DFT results

We ran DFT-r2SCAN on monoclinic Au2P3 [C2/m, monoclinic] and found that its formation energy is -0.17 eV/atom. As measured, it has a formation enthalpy of -0.209 eV/atom (single crystal, 298 K).

We ran GW (G₀W₀@PBE) on rhombohedral CsNbF6 [R-3, rhombohedral] (-1% uniaxial strain along [0001]) and found that its calculated smallest direct gap is 9.684 eV.

We ran PBE+U on orthorhombic BaNdFe2O5 [Pmma, orthorhombic] and found that its formation energy is -2.58 eV/atom.

We ran DFT-r2SCAN on tetragonal RuRe4 [I4/mmm, tetragonal] (at 3 GPa) and found that its calculated band gap is 0.00 eV.

We ran optB88-vdW on hexagonal TiMoS4 [P-6m2, hexagonal] and found that its formation energy is -1.38 eV/atom.

We ran DFT-PBEsol on monoclinic ordered Al0.5Ga1.5O3 [Cm, monoclinic] (-1% biaxial strain in the (010) plane) and found that its energy relative to the unstrained cell is 2.906 meV/atom and its mean in-plane stress, positive in tension is -3.880 GPa.

We ran DFT (LDA) on rock-salt NaI (remark: without LO-TO splitting) and found that its highest zone-center phonon frequency is 131 cm-1. In experiments on NaI (Fm-3m), the highest zone-centre phonon is 115 cm⁻¹ (film, far-infrared transmission).

When orthorhombic Fe2PtNi [Pmmm, orthorhombic] (-1.6% biaxial strain in the (010) plane) is calculated with DFT (LDA), the density of states within about 0.2 eV of the Fermi level is 0.806 states/eV per atom, the mean Fermi velocity is 3.280 10⁵ m/s, the spin polarisation near the Fermi level is -11.95 % and the largest spin moment on one atom is 2.540 μB.